Relaxed structures from a DFT study of cubic BN (F-43m) with Si on 3.12% of the B sites (2.7×10²¹ cm⁻³); periodic array of neutral dopants, at the undoped r2SCAN lattice

They can include metastable forms, forms that only their symmetry keeps from distorting, and reference structures, such as a clean host or a free molecule. Many lattices were held, and may come from another functional.

A doped cell (31 B, 32 N and 1 Si atoms), relaxed in r2SCAN on the undoped crystal's lattice:
64
Lattice="7.2194 0 0 0 7.2194 0 0 0 7.2194" pbc="T T T"
B 5.379 1.839 -0.001
B 1.836 5.383 0
N 4.506 0.905 0.902
N 2.716 2.719 0.902
N 6.314 2.712 0.902
N 0.902 4.51 0.902
N 4.499 4.503 0.902
N 2.709 6.317 0.902
N 0.969 0.973 0.969
N 6.246 6.249 0.969
B 1.836 0 1.836
B 5.379 0.003 1.836
B 3.609 1.81 1.807
B 7.216 1.839 1.836
B 1.807 3.612 1.807
B 5.408 3.609 1.807
B 3.606 5.411 1.808
B 7.219 5.383 1.836
N 2.716 0.905 2.716
N 6.313 0.905 2.709
N 0.901 2.719 2.716
N 4.51 2.709 2.706
N 2.706 4.513 2.706
N 6.314 4.502 2.716
N 0.902 6.317 2.709
N 4.499 6.317 2.716
B 3.607 0.001 3.608
B 7.217 0.001 3.608
B 1.807 1.811 3.609
B 5.408 1.81 3.606
B 3.607 3.611 3.608
B 7.217 3.611 3.608
B 1.807 5.411 3.606
B 5.408 5.411 3.609
N 0.902 0.905 4.507
N 4.499 0.905 4.499
N 2.706 2.709 4.51
N 6.314 2.719 4.499
N 0.901 4.503 4.499
N 4.51 4.513 4.51
N 2.716 6.317 4.499
N 6.314 6.317 4.507
B 1.836 0.003 5.38
B 5.379 0 5.38
B -0.001 1.839 5.379
B 3.606 1.81 5.408
B 1.807 3.609 5.408
B 5.408 3.613 5.408
B 3.609 5.412 5.408
B 7.216 5.383 5.38
N 6.246 0.972 6.246
N 0.969 6.249 6.246
N 2.709 0.905 6.314
N 0.902 2.712 6.314
N 4.499 2.719 6.314
N 2.716 4.503 6.314
N 6.314 4.51 6.314
N 4.506 6.317 6.314
B 3.608 0.001 7.217
Si 7.217 0.001 7.217
B 1.836 1.839 7.216
B 3.607 3.611 7.217
B 7.217 3.611 7.217
B 5.379 5.383 7.216
